HISS gives Pb3C (space group Cmme) an electronic density of states near the Fermi level (within about 0.2 eV) of 0.312 states/eV per atom.
r2SCAN meta-GGA predicts that Co3Re (space group No. 194) (fixed ReIr3 cell) (remark: doubtful) has an electronic density of states near the Fermi level (within about 0.2 eV) of 0.943 states/eV per atom.
DFT-LDA predicts that CsCl-type LaSb (space group Pm-3m) has an electronic density of states near the Fermi level (within about 0.2 eV) of 0.849 states/eV per atom and an average Fermi velocity of 3.244 10⁵ m/s.
TPSS gives Zn5Au (space group No. 189) an electronic density of states near the Fermi level (within about 0.2 eV) of 0.167 states/eV per atom.
DFT (PBEsol) predicts that Cu5PtCo (space group No. 160) has an electronic density of states near the Fermi level (within about 0.2 eV) of 0.521 states/eV per atom, a DOS spin polarization near EF of -35.91 % and a maximum spin magnetic moment on a single atom of 1.615 Bohr magnetons.
LAK gives PtMoNb2 (space group No. 123) an electronic density of states near the Fermi level (within about 0.2 eV) of 0.853 states/eV per atom and an average Fermi velocity of 4.120 10⁵ m/s.
HSE06 hybrid DFT predicts that Mg2Y3 (space group P4/mmm) (at 6 GPa) has an electronic density of states near the Fermi level (within about 0.2 eV) of 0.803 states/eV per atom.
DFT (PBEsol) predicts that Sc2PtCu2 (space group I4/mmm) has an electronic density of states near the Fermi level (within about 0.2 eV) of 0.382 states/eV per atom.
r2SCAN meta-GGA predicts that theta-TaN (-3.6% biaxial strain parallel to (10-10), zero out-of-plane strain) has an electronic density of states near the Fermi level (within about 0.2 eV) of 0.022 states/eV per atom, an elastic strain energy of 88.58 meV/atom and a half-trace of the in-plane stress tensor (compression negative) of -39.87 GPa.
r2SCAN meta-GGA gives AlZnCoBa (space group No. 160) an electronic density of states near the Fermi level (within about 0.2 eV) of 0.758 states/eV per atom and an average Fermi velocity of 3.366 10⁵ m/s.
MS-PBEl predicts that SnAu2Sb (space group No. 123) (uniaxial [110] strain of -0.8%) has an electronic density of states near the Fermi level (within about 0.2 eV) of 0.428 states/eV per atom, an average Fermi velocity of 11.89 10⁵ m/s, an elastic strain energy of 0.849 meV/atom and an applied uniaxial stress (σ > 0 for tension) of -1.508 GPa.
rev-vdW-DF2 predicts that 1T-SiTe2 (space group P-3m1) has an electronic density of states near the Fermi level (within about 0.2 eV) of 0.513 states/eV per atom and an average Fermi velocity of 5.157 10⁵ m/s.
r2SCAN meta-GGA gives Ni6AgAu (space group P4/mmm) (spins ferromagnetic) an electronic density of states near the Fermi level (within about 0.2 eV) of 1.088 states/eV per atom, a DOS spin polarization near EF of -73.64 % and a maximum spin magnetic moment on a single atom of 0.713 Bohr magnetons.
Experiment gives NiFe (alloy, Fm-3m) an ordered moment of 2.6 μB (for Fe, neutron diffuse scattering). WC predicts that NiFe (space group No. 221) has an electronic density of states near the Fermi level (within about 0.2 eV) of 1.575 states/eV per atom, an average Fermi velocity of 2.630 10⁵ m/s, a DOS spin polarization near EF of -78.64 % and a maximum spin magnetic moment on a single atom of 2.715 Bohr magnetons.
MN12-SX gives BiBa3O (space group No. 221) (+2% biaxial strain parallel to (111)) an electronic density of states near the Fermi level (within about 0.2 eV) of 0.542 states/eV per atom.
When unstrained AlCo2Ta (Fm-3m) is measured, the ordered moment is 0.75 μB (for Co). DFT (PBEsol) gives AlCo2Ta (space group No. 225) (+2% biaxial strain parallel to (110)) an electronic density of states near the Fermi level (within about 0.2 eV) of 0.459 states/eV per atom, an average Fermi velocity of 2.780 10⁵ m/s, a DOS spin polarization near EF of 14.09 %, a maximum spin magnetic moment on a single atom of 0.982 Bohr magnetons, an E_MCA (positive: easy axis, negative: easy plane) of -0.050 meV/atom and a magnetocrystalline anisotropy energy per unit volume (positive values favor an easy axis) of -0.610 MJ/m³.
HSE12s predicts that ordered Mg0.875Zn0.125 (space group No. 187) (uniaxial [1-100] strain of +0.5%) (remark: doubtful) has an electronic density of states near the Fermi level (within about 0.2 eV) of 0.319 states/eV per atom.
HSE06 hybrid DFT gives InMoNbC (space group No. 164) an electronic density of states near the Fermi level (within about 0.2 eV) of 0.399 states/eV per atom.
rSCAN predicts that Sn2Au3Ni3 (space group No. 6) (+1.6% biaxial strain parallel to (001)) (remark: doubtful: the cells may differ in a second way, such as a distortion that only some of them made, so their differences needn't come from the stated change) has an electronic density of states near the Fermi level (within about 0.2 eV) of 0.498 states/eV per atom.
r2SCAN meta-GGA predicts that CdPd3Mg4 (space group No. 166) has an electronic density of states near the Fermi level (within about 0.2 eV) of 0.344 states/eV per atom.
DFT (PBEsol) gives Ru5Nb2 (space group No. 166) (fixed Mo2Ru5 cell) an electronic density of states near the Fermi level (within about 0.2 eV) of 1.198 states/eV per atom.
r2SCAN meta-GGA gives Rh3Cr (space group No. 221) (uniaxial [111] strain of +1.2%) an electronic density of states near the Fermi level (within about 0.2 eV) of 1.004 states/eV per atom, an average Fermi velocity of 5.010 10⁵ m/s, a DOS spin polarization near EF of 23.60 %, a maximum spin magnetic moment on a single atom of 2.914 Bohr magnetons, an elastic strain energy of 2.526 meV/atom and an applied uniaxial stress (σ > 0 for tension) of 5.018 GPa.
N12 predicts that VTiHf4 (space group No. 38) has an electronic density of states near the Fermi level (within about 0.2 eV) of 1.751 states/eV per atom, a DOS spin polarization near EF of -15.77 % and a maximum spin magnetic moment on a single atom of 1.026 Bohr magnetons.
r2SCAN meta-GGA predicts that Al5Cu3NiPt (space group No. 99) has an electronic density of states near the Fermi level (within about 0.2 eV) of 0.217 states/eV per atom, a Hill-averaged shear modulus GH of 59.25 GPa, an E_Hill of 157.6 GPa, an elastic stiffness coefficient c11 of 189.2 GPa, an elastic stiffness coefficient c12 of 121.1 GPa and an elastic stiffness coefficient c13 of 146.3 GPa.